compound & symmetry & system & method & average volume per atom [Å³/atom] & lab value \\
\hline
B2 RhAl & #221 & - & LDA & 12.8 & - \\
tetragonal YGe2NbO8 & #82 & - & PBEsol & 10.5 & - \\
NiCo3Si8 & R-3m & at 4 GPa & PBEsol & 12.3 & - \\
tetragonal Hf3ZrO8 & #115 & - & PBE & 11.4 & - \\
trigonal Li13Sn5 & #164 & at 6 GPa & WC & 15.5 & Li13Sn5 (P-3m1) at ambient pressure: volume 18.20 Å³/atom (diffraction) \\
NaSn2 & Fmmm & - & PBEsol & 27.0 & NaSn2 (C2/m): volume 28.91 Å³/atom (150 K, diffraction) \\
rutile SnO2 & P42/mnm & -1% uniaxial strain along [001] & PET-OMat-S (machine-learned potential) & 12.6 & unstrained SnO2 (P42/mnm): volume 11.91 Å³/atom (diffraction) \\
zinc-blende HgTe & - & at 4 GPa & PBE+D3 & 32.9 & HgTe (F-43m) at ambient pressure: volume 34.01 Å³/atom (diffraction) \\
wurtzite GaAs & #186 & -2.25% uniaxial strain along [11-20] & bond-order (force field) & 22.5 & unstrained GaAs (F-43m): volume 22.59 Å³/atom (diffraction) \\
SiZr2TiO8 & Pmm2 & - & MACE-MPA-0 (machine-learned potential) & 10.8 & - \\
orthorhombic LiAuO & #67 & - & PBEsol & 14.4 & - \\
tetragonal MoNi & #123 & - & PBE & 13.2 & - \\
cubic ZrV3N4 & #221 & - & PBEsol & 9.4 & - \\
Fe5Co6Pt2Ni & P4mm & +3% uniaxial strain along [110] & PET-OMat-S (machine-learned potential) & 12.1 & - \\
orthorhombic SnSiO4 & #65 & at 6 GPa & PBE & 10.0 & - \\
monoclinic InGa2Al2Sb5 & #8 & - & r2SCAN & 30.3 & - \\
tetragonal Co2ZrSi2 & #139 & - & PET-OMAD-S (machine-learned potential) & 13.1 & - \\
orthorhombic Fe6Co5Ni & #65 & +1% biaxial strain in the (001) plane & EAM (force field) & 11.4 & - \\
cubic GeTiO4 & #216 & - & MACE-MPA-0 (machine-learned potential) & 23.1 & - \\
anatase TiO2 & #141 & - & GFN1-xTB (tight binding) & 10.2 & volume 12.01 Å³/atom (diffraction) \\
FeCo5Pt6 & Cmmm & +3% biaxial strain in the (001) plane & EAM (force field) & 13.2 & - \\
hexagonal ZnTe & #181 & - & PET-MAD-S 1.6 (machine-learned potential) & 26.0 & ZnTe (F-43m): volume 28.08 Å³/atom (diffraction) \\
hexagonal Hg3PAs & #187 & - & PBEsol & 25.6 & - \\
tetragonal GeSi3 & #115 & - & PET-MAD-S 1.6 (machine-learned potential) & 20.8 & - \\
rhombohedral La2TeO6 & #148 & - & MACE-MPA-0 (machine-learned potential) & 15.0 & - \\
Ta3VPt9Cu3 & P-6m2 & - & PBE & 15.3 & - \\
trigonal Ta3Nb3Ru2C4 & #164 & +2% uniaxial strain along [1-100] & PBE & 13.2 & - \\
trigonal Al4N3Sb & #156 & at 2 GPa & r2SCAN & 14.0 & - \\
Hf2V2Si3Ge & Pm & - & r2SCAN & 15.4 & - \\
tetragonal SrCaRu2O6 & #123 & - & PBE & 12.3 & - \\
RuCu3 & Pmmm & - & PBE & 12.5 & - \\
SnPtSe4 & P2/m & - & rev-vdW-DF2 & 23.9 & - \\